Simulation summary

Formula; Symmetry; System; Functional; Result; experiment
CrVO4; C2/m; -; r2SCAN+U; theoretical electronic band gap 1.23 eV; CrVO4 (orthorhombic CrVO4-type (phase III), Cmcm): band gap = 2.62 eV (powder, 300 K, optical absorption)
CdTiSnSe4Br2; P3m1; -; r2SCAN+rVV10; mean atomic volume 25.7 Å^3/atom; -
Bi3La3O11; Pn-3, #201; -; DFT-r2SCAN; E_f -2.20 eV/atom; -
cubic ZrPbO3; -; -; r2SCANh; E_f -2.66 eV/atom; -
MgAg2Te2; Fdd2, #43; -; r2SCAN+rVV10; mean atomic volume 27.5 Å^3/atom; -
Pd2ZrS4; I41/a; gap: G0W0, wavelength: 248, period: 100, width: 30, height: 150; r2SCAN with the gap of G0W0 from r2SCAN, with independent particles; "optical constant n of the film at a wavelength of 248 nm 2.74; film extinction coefficient at 248 nm 2.16"; -
Li2Sn(OH)6·2H2O; P21/c; -; r2SCAN+rVV10; "ρ 2.75 g/cc; decomposition energy ΔE_d (compound minus competing phases) -9 meV/atom; cohesive energy E_c 3.91 eV/atom"; -
SnCs2F6; P-3m1, #164; temperature: 300; DFT-r2SCAN; "max. principal κ_L (300 K, BTE, r2SCAN) 1.01 W m-1 K-1; direction-averaged phonon thermal conductivity of the isotopically pure crystal at 300 K from the Boltzmann transport equation with r2SCAN 0.90 W m-1 K-1; 4ph scattering rate Γ_4ph normalised by the total rate for heat-carrying modes at 300 K (BTE with r2SCAN force constants) 27.1 %; phonon mean free path at which the normalized cumulative κ_L reaches 0.5 (BTE with r2SCAN, T = 300 K) 5.8 nm; κ_lat along the a axis at 300 K from the phonon Boltzmann equation in r2SCAN 1.01 W m-1 K-1; κ_lat,b (300 K, BTE, r2SCAN) 1.01 W m-1 K-1"; -